Calculated properties

Experiment gives ZnO (P63mc) a volume of 11.90 Å³/atom (293 K, diffraction). We ran DFT (LDA) on ZnO in F-43m and found that its volume is 12 Å³/atom.
When ordered In<sub>0.5</sub>Al<sub>0.5</sub>P<sub>0.5</sub>As<sub>0.5</sub> in Pmm2, #25 is calculated with DFT-PBEsol, the volume is 24 Å³/atom.
We ran DFT-PBE on Ti<sub>5</sub>CN<sub>4</sub> in I4/m, #87 (biaxially strained by +0.8% in the (001) plane) and found that its volume is 10 Å³/atom.
We ran DFT-PBE on RbCuAlN<sub>2</sub> in P-4m2, #115 (biaxially strained by +1% in the (001) plane) and found that its volume is 18 Å³/atom.
When RbPb<sub>2</sub>PBr<sub>2</sub> in P-6m2, #187 (biaxially strained by -1% in the (0001) plane) is calculated with RPBE, the volume is 35 Å³/atom.
We ran DFT-r2SCAN on LuScSi<sub>2</sub>O<sub>7</sub> in C2, #5 and found that its volume is 12 Å³/atom.
When ordered Sc<sub>0.25</sub>Ga<sub>0.25</sub>Al<sub>0.5</sub>N in P3m1, #156 is calculated with DFT (LDA), the volume is 11 Å³/atom.
We ran DFT-PBEsol on Sn<sub>2</sub>CGe in P6<sub>3</sub>mc, #186 (biaxially strained by +2% in the (0001) plane) and found that its volume is 22 Å³/atom.
We ran DFT (LDA) on Ru<sub>3</sub>PtRh<sub>2</sub> in P3m1, #156 (biaxially strained by -1% in the (0001) plane) and found that its volume is 13 Å³/atom.
When AlB2P2As in P3m1 (+3% biaxial strain in the (10-10) plane) is calculated with DFT-PBEsol, the volume is 15 Å³/atom.
When Hf<sub>3</sub>Ta<sub>3</sub>BC<sub>5</sub> in Cm, #8 is calculated with DFT-PBEsol, the volume is 12 Å³/atom.
When CdSiSeTe<sub>2</sub> in R3m, #160 (biaxially strained by -2.4% in the (0001) plane) is calculated with DFT (LDA), the volume is 24 Å³/atom.